crystal & symmetry & case & method & remark & result & measured \\
\hline
Cu3NbS2Te2 & Cmm2 & I_Te defect, 1 out of 8 & DD-RSH-CAM & doubtful & calculated largest energy gap near the Fermi level 1.002 eV & - \\
Pt3Ni3Ge4 & Amm2 & neutral Ni vacancy (9-fold site), 30-atom cell, from the pure elements & PET-OMat-S (machine-learned potential) & - & E_f 0.82 eV & - \\
LiNiPO4 & Cmcm & Sb substituting for P, 1 in 6 & mBEEF & doubtful: it includes the strain energy of another functional's geometry & substitutional energy 5.50 eV & - \\
In6AlSb7 & I-4m2 & neutral V_Sb defect (site 1 of 4), 28-atom simulation cell, with respect to the elemental phases & DFT (PBEsol) & - & E_f 1.85 eV & - \\
ZrTiSeTe3 & Pm & - & DFT-LDA & - & D(E) averaged from about 0.4 eV below to about 0.4 eV above EF 0.453 states/eV per atom & - \\
CdAl4P4Se & R3m & neutral P-on-Al antisite (site 1 of 4), 40-atom cell, from the pure elements & PET-OMat-S (machine-learned potential) & - & E_f 2.75 eV & - \\
MnFe3Ni6 & P21/m & - & r2SCAN meta-GGA & - & enthalpy of formation -0.13 eV per atom & - \\
CsVI3 & P6_3/mmc & - & HSE06 hybrid DFT & not the ground state & cell volume per atom 41.5 Å3/atom & volume = 38.72 Å³/atom (diffraction) \\
wurtzite BN & - & Cu substituting for B, 1 in 24 & r2SCAN meta-GGA & - & unit-cell parameter a 2.574 Å; cell parameter along the c axis 4.237 Å; avg. dopant–NN distance (4 neighbors) 1.821 Å; relative change in volume per atom 3.131 % & - \\
SrHfP2O8 & C2/m & neutral O interstitial, 36-atom cell & HSE06 hybrid DFT & - & calculated largest energy gap near the Fermi level 5.934 eV; calculated HOMO-LUMO gap 5.934 eV & - \\
Na3HgF6 & R3 & neutral V_Na defect (site 2 of 3), 30 atoms/cell & r2SCAN meta-GGA & - & average displacement of first-nearest-neighbor atoms away from the defect site 0.135 Å; largest displacement of a host atom 0.235 Å & - \\
Cu3Au-type CrPt3 & - & Co_Pt defect, 1 out of 24 & HSE06 hybrid DFT & - & largest single-site spin moment (m_max) 3.470 μB & - \\
NbIn & I4/mmm & neutral V_Nb defect, 24 atoms/cell & r2SCAN meta-GGA & - & average displacement of first-nearest-neighbor atoms away from the defect site -0.045 Å; largest displacement of a host atom 0.117 Å & - \\
Ni3In(0001) surface & P6_3/mmc & film thickness 8.3 Å & r2SCAN meta-GGA & - & D(E) averaged from about 0.2 eV below to about 0.2 eV above EF 0.772 states/eV per atom; spin polarization near the Fermi level -51.10 %; largest single-site spin moment (m_max) 0.440 μB & - \\
orthorhombic manganese germanium nitride & - & Al_Ge defect, 1 out of 8 & r2SCAN+rVV10 & doubtful & net spin magnetisation per cell 0.007 μB; largest single-site spin moment (m_max) 3.974 μB & - \\
Li4SeO5 & C2/c & (001) surface, 7.8 Å film & HSE12s & - & ionization energy 6.94 eV & - \\
Ti6In6PN2 & C2/m & - & r2SCAN meta-GGA & - & ρ_calc 6.458 g/cm3; average nearest-neighbor distance 2.420 Å; unit-cell parameter a 5.604 Å; lattice parameter b 9.705 Å; cell parameter along the c axis 9.962 Å; lattice parameter β (conventional cell) 100.8 ° & - \\
CdHgZn3Te5 & R3m & - & DFT (PBEsol) & - & Debye characteristic temperature from elastic data 184.8 K & - \\
B2 IrAl & - & Sb_Al defect, 1 out of 16 & r2SCAN+D3(BJ)-ATM & - & D(E) averaged from about 0.4 eV below to about 0.4 eV above EF 0.522 states/eV per atom & - \\
Pt2Cu & Cmcm & (001) surface, 7.7 Å film & HSE06 hybrid DFT & - & calculated Eg 0.00 eV & - \\
W2TiMoTe8 & Pmm2 & In substituting for Ti, 1 in 4 & r2SCAN meta-GGA & - & D(E) averaged from about 0.4 eV below to about 0.4 eV above EF 0.376 states/eV per atom & - \\
Sr3Ca4Zn & P4/mmm & neutral C_i defect, 32-atom simulation cell, with respect to the elemental phases & r2SCAN meta-GGA & - & E_f 0.43 eV & - \\
pyrite-type SiN2(110) surface & - & film thickness 7.9 Å & PET-OMat-S (machine-learned potential) & - & surface formation energy 4.14 J m⁻² & - \\
Ta3IrRh2 & P4/mmm & neutral V_Ta defect (next to 8 Rh and 4 Ta), 24 atoms/cell & r2SCAN meta-GGA & - & average displacement of first-nearest-neighbor atoms away from the defect site -0.074 Å; largest displacement of a host atom 0.120 Å & - \\